We ran r²SCAN+D4 on AgAlAsCl7 [P63mc] and found that its atomic volume is 28.2 Å^3/atom.
We ran r²SCAN+U+rVV10 on W2Cl7 [C2] and found that its maximum magnetic moment on an individual atom is 1.77 μ_B, its magnetization is 0.24 T and its magnetic energy difference ΔE = E_other − E_FM (lowest-energy other order) is 1 meV per magnetic atom.
We ran DFT (PBE) on MnReEuB6 [Imm2] and found that its maximum magnetic moment on an individual atom is 6.45 μ_B, its magnetization is 0.67 T, its magnitude of the spin polarization at the Fermi level is 41 % and its magnetic energy difference ΔE = E_other − E_FM (lowest-energy other order) is -35 meV per magnetic atom.
When MnPdF4 [Cmmm] is calculated with r²SCAN+U, the crystallographic density D_x is 4.84 g cm⁻³ and the energy above the lowest-energy combination of other phases is 14 meV/atom.
When OsLiO3 [R-3c] is calculated with a study of an altermagnet's splitting in HSE06 (with r²SCAN's k-mesh correction), the mean AM spin splitting at the HSE06 level is 0.084 eV.
We ran r²SCAN+U on ordered Sr0.5Ca0.5MoO3 [P21/m] and found that its magnetic moment is 0.00 μ_B/atom.
When CoCuF6 [C2] is calculated with r²SCAN+U, the magnetic moment is 0.25 μ_B/atom.
We ran r²SCAN+rVV10 on ThInBaRbTe5 [Cmc21] and found that its calculated E_gap is 1.10 eV.
We ran DFT (r2SCAN) on Ta5Th2N9 [P4/mmm] and found that its formation energy per atom is -1.27 eV per atom.
We ran DFT (r2SCAN) on Al3Mo2ErSi [Fmm2] and found that its formation energy per atom is -0.44 eV per atom.
We ran DFT (r2SCAN) on GaZrPd2 [Fm-3m] and found that its crystallographic density D_x is 9.42 g cm⁻³, its cohesion energy is 4.93 eV per atom and its electronic density of states at the Fermi level N(E_F) is 0.65 per eV per atom.
When Al3Ni3Th2Y [Amm2] (spin polarization neglected) is calculated with DFT (r2SCAN), the shear modulus is 49 GPa and the elastic modulus is 127 GPa.
We ran r²SCAN+rVV10 on HfCuTlTe3 [P21/m] and found that its crystallographic density D_x is 7.94 g cm⁻³, its energy above the lowest-energy combination of other phases is -2 meV/atom and its cohesion energy is 4.07 eV per atom.
We ran DFT (PBE) on LaTiGe [I4/mmm] and found that its atomic volume is 23.8 Å^3/atom.
When wurtzite InSb is calculated with HSEsol, the atomic volume is 33.9 Å^3/atom. Measurements on InSb (F-43m) find a volume of 33.98 Å³/atom (diffraction).
When Ta2CuO6 [Immm] is calculated with DFT (PBE), the formation energy per atom is -2.29 eV per atom.